LiO₂ (space group P4/mbm) / DFT-r2SCAN / magnetic moment per atom: 0.00 Bohr magnetons per atom
SnInCa (space group P6₃/mmc) / DFT-PBEsol / magnetic moment per atom: 0.00 Bohr magnetons per atom
Hf3Co3SnSb2 (space group Imm2) / DFT-r2SCAN (remark: the magnetic order is undecided) / magnetic moment per atom: 0.00 Bohr magnetons per atom
Ga₄CdAs₄S (space group R3m) / DFT-r2SCAN / magnetic moment per atom: 0.00 Bohr magnetons per atom
MgSb₂Se₄ (space group Pnma) / DFT-r2SCAN / magnetic moment per atom: 0.00 Bohr magnetons per atom
TaO₅P (space group Imm2) / DFT-r2SCAN / magnetic moment per atom: 0.00 Bohr magnetons per atom
CoBe6B2 (space group P-62m) / DFT-r2SCAN (remark: the magnetic order is undecided) / magnetic moment per atom: 0.00 Bohr magnetons per atom
InSnS2 (space group P4/mmm) / DFT-r2SCAN / magnetic moment per atom: 0.00 Bohr magnetons per atom
Ni₂Fe (space group Cmmm) / DFT-r2SCAN / magnetic moment per atom: 1.47 Bohr magnetons per atom [expt.: Ni2Fe (alloy, Fm-3m): saturation moment per atom 1.444 μB (2 K, SQUID)]
NH₄GaSiO₄ (space group Pna2₁) / DFT-r2SCAN / magnetic moment per atom: 0.00 Bohr magnetons per atom
CaGe₂S₂ (space group P3̄m1) / DFT-PBEsol / magnetic moment per atom: 0.00 Bohr magnetons per atom
Li₂Ba₃ZrP₄O₁₆ (space group P3̄) / DFT-PBEsol / magnetic moment per atom: 0.00 Bohr magnetons per atom